With WC, we obtain for FeGa4La2Ni [Amm2] a N(E) within ~0.2 eV of E_F of 0.744 states/eV per atom, a spin polarization ratio near the Fermi energy of -8.34 % and a maximum spin magnetic moment on a single atom of 1.902 μ_B. Calculations on delta-titanium(II) hydride [Fm-3m] with PET-OMat-S (machine-learned potential) yield an average volume per atom of 7.2 A^3/atom. As measured, it has a volume of 7.25 Å³/atom (diffraction). Calculations on 4H-carborundum [P63mc] (starting from P63mc structure 2) with r2SCAN yield a ΔH_f of -0.36 eV atom⁻¹. As measured, it has a formation enthalpy of -66.6 kJ/mol (4H). With PBEsol, we obtain for Al4As5In2P [P3m1] a length of lattice vector a of 3.777 angstrom, a c-axis lattice parameter of 18.74 angstrom, a D_calc of 5.332 g/cm³, an average nearest-neighbor distance of 2.657 angstrom, a smallest first-neighbour distance of aluminum of 2.580 angstrom and a maximum distance from Al to its first-shell neighbors of 3.242 angstrom. With PBE, we obtain for β-YPS ((100) biaxial strain, ε = +0.8%) a calculated lowest direct bandgap of 4.844 eV. With PBEsol, we obtain for Be2HgSTe2 [P3m1] a ΔH_f of -0.30 eV atom⁻¹. Calculations on SnC (tin monocarbide) [P63mc] (shear strain of +3% between the [1-100] and [11-20] directions) with PBEsol yield an average nearest-neighbor distance of 2.171 angstrom, a smallest first-neighbour distance of carbon of 2.170 angstrom and a maximum distance from C to its first-shell neighbors of 2.188 angstrom. With GFN1-xTB (tight binding), we obtain for SiGe [P63/mmc] a N(E) within ~0.2 eV of E_F of 0.493 states/eV per atom, a mean Fermi velocity ⟨v_F⟩ of 6.287 10⁵ m/s and a total energy with respect to the Cm structure of 367.8 meV/atom.